inverse Heusler Fe2CoSi | DFT (r2SCAN) | largest atomic moment: 2.81 μB | magnetisation: 1.42 T | size of the spin polarisation at Fermi level: 15 % | lead of parallel spins over the best other order: 127 meV per magnetic atom; vs experimental value: saturation moment per atom 1.248 μB (inverse Heusler Xa (Hg2CuTi type))
Fe2TaW3O12 (P-1) | DFT (r2SCAN) (remark: the magnetic order is undecided) | largest atomic moment: 3.38 μB | magnetisation: 0.39 T | size of the spin polarisation at Fermi level: 34 % | lead of parallel spins over the best other order: 1 meV per magnetic atom
HfCo8 (#139) | DFT (r2SCAN) | largest atomic moment: 1.79 μB | magnetisation: 1.39 T | size of the spin polarisation at Fermi level: 70 % | lead of parallel spins over the best other order: 151 meV per magnetic atom
orthorhombic lanthanum ferrite | r2SCAN+U | largest atomic moment: 3.93 μB | magnetisation: 0.00 T | lead of parallel spins over the best other order: -239 meV per magnetic atom; vs experimental value: ordered moment 4.6 μB (for Fe), saturation magnetisation 0.00829 T (orthoferrite (perovskite), 298 K, weak net moment of canted antiferromagnet)
TiV2O6 (#136) | r2SCAN+U | largest atomic moment: 0.83 μB | magnetisation: 0.26 T | lead of parallel spins over the best other order: 5 meV per magnetic atom
V2W3O12 (#60) | r2SCAN+U | largest atomic moment: 1.49 μB | magnetisation: 0.00 T | lead of parallel spins over the best other order: -1 meV per magnetic atom
Cs4VSe4 (#142) | DFT (r2SCAN) (remark: the magnetic order is undecided) | largest atomic moment: 0.99 μB | magnetisation: 0.03 T | lead of parallel spins over the best other order: 1 meV per magnetic atom
Cr23C6-type Co23B6 | DFT (r2SCAN) | largest atomic moment: 2.23 μB | magnetisation: 1.45 T | size of the spin polarisation at Fermi level: 53 % | lead of parallel spins over the best other order: 23 meV per magnetic atom
TaCrNiB2 (#44) | DFT (r2SCAN) | largest atomic moment: 0.83 μB | magnetisation: 0.00 T | size of the spin polarisation at Fermi level: 0.00 % | lead of parallel spins over the best other order: -19 meV per magnetic atom
Fe5Te4 (#99) | DFT (r2SCAN) | largest atomic moment: 2.99 μB | magnetisation: 0.00 T | size of the spin polarisation at Fermi level: 0.00 % | lead of parallel spins over the best other order: -76 meV per magnetic atom
Ti4VN3 (#12) | DFT (r2SCAN) | largest atomic moment: 1.83 μB | magnetisation: 0.00 T | size of the spin polarisation at Fermi level: 0.00 % | lead of parallel spins over the best other order: -117.2 meV per magnetic atom
lithium vanadium disulfide (LiVS2) (#12) | DFT (r2SCAN) | largest atomic moment: 1.67 μB | magnetisation: 0.00 T | lead of parallel spins over the best other order: -6.2 meV per magnetic atom